Computed values

Compound	Space group	Case	Theory	Remark	Result	measured
ZrNi2In5	I4/mmm	(100) surface, 8.6 Å film	DFT-HSE06	-	workfunction 4.29 eV	-
Nb$_2$NiGe$_2$	C2/m, monoclinic	-	PET-OMat-S (machine-learned potential)	-	bulk modulus K 174 GPa	-
Cs$_2$Cd$_2$OSe$_2$	C2/m, monoclinic	-	HISS+SOC	-	conduction-band effective mass 0.25 mₑ	-
SrGe$_2$I$_5$Br	Cm, monoclinic	-	DFT-HSE06	-	calculated energy band gap 2.93 eV	-
Cu$_8$As	I4/mmm, tetragonal	(100)-oriented surface, 7.7 Å thick layer	DFT (LDA)	-	density of states N(E) averaged over approximately E$_F$ ± 0.2 eV 0.235 states/eV per atom	-
TiNiP	Pnma, orthorhombic	(001)-oriented surface, 10.3 Å thick layer	DFT-PBEsol	-	calculated energy band gap 0.00 eV	-
Sc$_2$Ir$_3$Ga	P-3m1, trigonal	(10-10)-oriented surface, 11.5 Å thick layer	DFT-PBEsol	-	γ$_{surf}$ 2.34 J/m²	-
MnFeCo$_2$Ni$_4$	P4/mmm, tetragonal	-	PBEsol+DMFT	-	largest long-lived d-shell local moment in the paramagnetic state 3.095 μ_B; highest instantaneous on-site magnetic moment of the d electrons 3.376 μ_B	-
SnZnTe2	P63mc	sheet, 2 layers	PET-OMAD-S+D3(BJ) (machine-learned potential)	-	cleaving energy 0.61 J/m²	-
EuZnIn	Imm2, orthorhombic	-	DFT-HSE06	-	total magnetic moment per atom 2.40 Bohr magnetons per atom	EuZnIn (alloy, Imma): saturation moment per atom = 2.333 μB (in a saturating field, 5 K, magnetisation)
B20 PtAl	-	-	DFT-PBEsol	-	density of states N(E) averaged over approximately E$_F$ ± 0.4 eV 0.233 states/eV per atom; Voigt–Reuss–Hill shear modulus 80.83 GPa; VRH-averaged elastic modulus E 214.0 GPa; c$_{11}$ 318.0 GPa; c$_{12}$ 145.0 GPa; c$_{44}$ 77.25 GPa	-
Pb$_2$Sn$_3$HgS$_6$	P1, triclinic	neutral Hg on the Pb site (site 2 of 2), 36-atom supercell, elemental reference states	DFT-PBEsol	-	defect formation energy 0.82 eV	-
potassium lanthanum sulfide	R-3m, rhombohedral	(11-20)-oriented surface, 4.2 Å thick layer	PET-MAD-S 1.6 (machine-learned potential)	-	γ$_{surf}$ 0.62 J/m²	-
Sc$_2$TiRu$_3$Si$_3$	Amm2, orthorhombic	(010)-oriented surface, 5.8 Å thick layer	DFT-HSE06	-	calculated energy band gap 0.00 eV	-
Ti$_2$VSi$_2$Ge	Cmmm, orthorhombic	(010)-oriented surface, 10.7 Å thick layer	optB88-vdW	-	density of states N(E) averaged over approximately E$_F$ ± 0.2 eV 0.627 states/eV per atom	-
Hf4Ti2Al3C3	C2/c	-	DFT-r2SCAN	-	density of states N(E) averaged over approximately E$_F$ ± 0.4 eV 0.338 states/eV per atom	-
Ti3GeN	Cmcm	-	r2SCAN+rVV10	-	density of states N(E) averaged over approximately E$_F$ ± 0.4 eV 0.512 states/eV per atom	-
K$_2$MnCl$_4$Br$_2$	I4/mmm, tetragonal	substitutional Re on the Mn site, substituted fraction x = 1/4	optB88-vdW	-	net spin magnetic moment per cell 12 μ_B; maximum site-projected spin moment 2.876 μ_B	-
Nb$_2$Si	I4/mcm, tetragonal	(101)-oriented surface, 7.8 Å thick layer	DFT-r2SCAN	-	density of states N(E) averaged over approximately E$_F$ ± 0.2 eV 0.802 states/eV per atom	-
TiPd$_7$	I4/mmm, tetragonal	-	GFN1-xTB (tight binding)	-	atomic volume 15.4 Å3/atom	-
ordered Sc$_{0.5}$In$_{0.5}$N	P3m1, trigonal	(11-20)-oriented surface, 8.9 Å thick layer	r2SCAN+D3(BJ)-ATM	-	valence band maximum below the vacuum level 4.60 eV	-
KScIn$_2$Br$_6$	R3, rhombohedral	substitutional Pb on the In site (site 2 of 2), substituted fraction x = 1/6	DFT-HSE06	doubtful: it includes the strain energy of another functional's geometry	ΔE$_{sub}$ 1.24 eV	-
Ga2BAs2Sb	Imm2	-	HSEsol+SOC	-	calculated energy band gap 1.17 eV	-
Nb$_6$RuAu	Pm-3, cubic	substitutional Li on the Au site, substituted fraction x = 1/4	DFT-HSE06	-	ΔE$_{sub}$ 2.03 eV	-